At the LDA (VWN) level, Sn2Cu3Ni3 (Pm) (under 9 GPa) shows a calculated electronic band gap of 0.00 eV.

According to SCAN, InAl3YN5 (Imm2) (using the YSc3InN5 cell parameters) has a calculated electronic band gap of 0.87 eV.

At the WC level, MoVLa2N4 (P-6m2) shows a calculated electronic band gap of 0.00 eV.

According to GGA-PBEsol, HfSi2O6 (C222) (strained +2.4% in shear between [100] and [001]) has a calculated electronic band gap of 4.95 eV.

According to GGA-PBE, Pb2CdSn3Te6 (P4/mmm) (+0.5% uniaxial strain along [110]) has a calculated electronic band gap of 0.00 eV.

According to LDA, Ga7BN8 (Pm) has a calculated electronic band gap of 2.39 eV.

According to LDA, AuAlSe2 (P63/mmc) has a calculated electronic band gap of 0.88 eV.

At the GGA-PBE level, LuSi2TaO8 (I-4) (+2.4% biaxial strain in the (001) plane, other dimensions held) shows a calculated electronic band gap of 3.19 eV.

According to GGA-PBE, CoHfSi4 (Amm2) (under 4 GPa) has a calculated electronic band gap of 0.00 eV.

According to revPBE, FeMoB8 (C2/m) has a calculated electronic band gap of 0.00 eV.

At the r²SCAN level, CrWO6 (P4mm) shows a calculated electronic band gap of 0.00 eV.

According to HSE06, SrAuBi (P63/mmc) (+1% biaxial strain in the (10-10) plane) has a calculated electronic band gap of 0.00 eV.

Experiment gives unstrained SnBr2 (Pnma) a band gap of 3.4 eV (powder, 300 K, diffuse reflectance). According to HSE06@PBE, SnBr2 (Pnma) ((001)-plane biaxial strain: -2.4%) has a calculated electronic band gap of 3.01 eV.

According to GGA-PBEsol, PbYbS2 (R-3m) (remark: 4f levels left out) has a calculated electronic band gap of 1.49 eV.

According to HSE06@PBE, GaIn2P2As (P3m1) has a calculated electronic band gap of 0.82 eV.

According to HSE06@PBE, HfSn2GeAs4 (Cm) has a calculated electronic band gap of 0.74 eV.

According to HSE06@PBE, Sn3S4Se2 (Cm) ((001)-plane biaxial strain: -2.25%) has a calculated electronic band gap of 1.45 eV.

According to GW (G0W0 from PBEsol), half-Heusler TiCoSb (F-43m) (-1% biaxial strain in the (111) plane) has a calculated electronic band gap of 1.41 eV.

At the GGA-PBEsol level, FeBa3N3 (P63/m) (-4.5% (0001) biaxial strain, out-of-plane dimension fixed) shows a calculated electronic band gap of 0.00 eV.

According to GW (G0W0 from PBE), GaAlN2 (Pmn21) has a calculated electronic band gap of 4.11 eV.

At the GGA-PBEsol level, OsCrO6 (P4/mbm) shows a calculated electronic band gap of 0.00 eV.

According to GGA-PBE, V4CN3 (Pmmm) has a calculated electronic band gap of 0.00 eV.

At the LDA level, Cu2GePAs (P4mm) shows a calculated electronic band gap of 0.00 eV.

According to r²SCAN, HfTiRu2O8 (P2/m) (+2.4% uniaxial strain along [100], other dimensions held) has a calculated electronic band gap of 0.00 eV.